Computed values

Calculations on a sheet of Mo3S4Te2 with PBE0@PBE (remark: doubtful) yield a conduction band minimum below the vacuum level of 2.7 eV. Calculations on Al2AsBi (No. 160) with PBEsol0 yield a computed minimum vertical band gap of 0.785 eV. With DFT-LDA, we obtain for CaPbTi2O6 (No. 123) (pressurized to 4 GPa) a computed VBM–CBM gap of 1.9 eV. With PBE+D3(BJ), we obtain for ordered HfS1.2Se0.8 (No. 8) (-2% (001) biaxial strain) (remark: doubtful: the gap is so narrow that the bands may be inverted) a directionally averaged hole effective mass (harmonic mean) of 0.270 m0. Calculations on MgZn4SSe4 (No. 44) with PET-MAD-S 1.6+D3(BJ) (machine-learned potential) yield a heat of formation of -1.0 eV per atom. Calculations on CdSe (P3221) with HSE06@PBE yield a computed VBM–CBM gap of 1.0 eV. As measured, CdSe (phase not stated) has a band gap of 1.7 eV (n-type electrode). Calculations on B2 CoFe with DFT-LDA (remark: without LO-TO splitting) yield a maximum zone-center phonon frequency (no LO-TO splitting) of 238 cm⁻¹. Calculations on nickel oxide (No. 225) with DFT-LDA (remark: doubtful) yield a volume per atom of 8 A^3/atom. Experimentally, it has a volume of 9.08 Å³/atom (diffraction). With GGA-PBEsol, we obtain for ordered SnSe0.75S0.25 (No. 221) (remark: without LO-TO splitting) a maximum zone-center phonon frequency (no LO-TO splitting) of 98 cm⁻¹. Calculations on Rb2ZnCoCl6 (No. 164) with GGA-PBEsol yield a magnetic moment of 0.3 Bohr magnetons per atom. With LAK, we obtain for wurtzite indium antimonide a volume per atom of 38 A^3/atom. Experiment gives InSb (F-43m) a volume of 33.85 Å³/atom (diffraction). Calculations on NaLiBi2O6 (No. 146) with MACE-MPA-0 (machine-learned potential) (remark: without LO-TO splitting) yield a maximum zone-center phonon frequency (no LO-TO splitting) of 635 cm⁻¹. With GGA-PBE, we obtain for In8SeSTe6 (No. 35) (-1.5% uniaxial deformation along [010]) a strain energy of 0.668 meV/atom and a stress along the uniaxial loading direction (positive for tension) of -0.437 GPa. Calculations on rutile-type iridium oxide with SCAN yield a density of states N(E) averaged over approximately E_F ± 0.2 eV of 0.470 states/eV per atom. With GGA-PBE, we obtain for ordered Si0.5Ge0.5 (No. 8) (ε_biax = +1.6% in the (001) plane, all other strains zero) an average nearest-neighbor distance of 2.430 Å, a minimum first-shell coordination distance d_min of Si of 2.389 Å and a distance from silicon to the furthest atom in its first coordination sphere of 2.486 Å. Calculations on Sn2AlBiO6 (No. 225) (pressurized to 6 GPa) with GGA-PBEsol yield a volume per atom of 12 A^3/atom.